r²SCAN predicts that the cesium vanadium nitride CsVN2 (Fd-3m) has a cell volume per atom of 18.1 Å3/atom. PBEsol gives BeNa2GeO4 (I-4) a cell volume per atom of 11.2 Å3/atom. PBEsol gives Ir3Co4Ni (P4mm) a cell volume per atom of 11.8 Å3/atom. r²SCAN predicts that intermetallic BaPdGa (P2_1/c) has a cell volume per atom of 27.4 Å3/atom. PET-OMAD-S (machine-learned potential) predicts that the magnesium tin mercury sulfide Mg2SnHg2S5 (R3m) (at 8 GPa) has a cell volume per atom of 18.0 Å3/atom. MACE-MPA-0 (machine-learned potential) predicts that Pb2CdSnSe2S2 (Pm) (+0.8% biaxial strain in the (100) plane) has a cell volume per atom of 26.6 Å3/atom. PBEsol gives ordered PbS0.25Se0.5Te0.25 (R3m) (R3m order with 10% unlike pairs) a cell volume per atom of 28.9 Å3/atom. HSE06 gives diamond cubic Si (Fd-3m) a cell volume per atom of 20.0 Å3/atom. As measured, Si (Fd-3m) has a volume of 20.02 Å³/atom (298 K, diffraction). PET-MAD-S 1.6 (machine-learned potential) gives the zirconium palladium indium phosphide Zr2Pd2InP (I-42d) (+1.5% biaxial strain in the (100) plane) a cell volume per atom of 20.0 Å3/atom. PET-OMAD-S (machine-learned potential) gives ordered YGa2Sc0.5Al0.5N4 (Amm2) (-2% uniaxial strain along [001]) a cell volume per atom of 12.9 Å3/atom. r²SCAN predicts that ordered Mg0.125Hg0.875S0.625Se0.375 (P3m1) has a cell volume per atom of 27.0 Å3/atom. AM05 predicts that B11 TiAu (P4/nmm) (-1.5% biaxial strain in the (110) plane) has a cell volume per atom of 16.1 Å3/atom. In the lab, unstrained TiAu (Pm-3m) shows a volume of 17.23 Å³/atom (diffraction).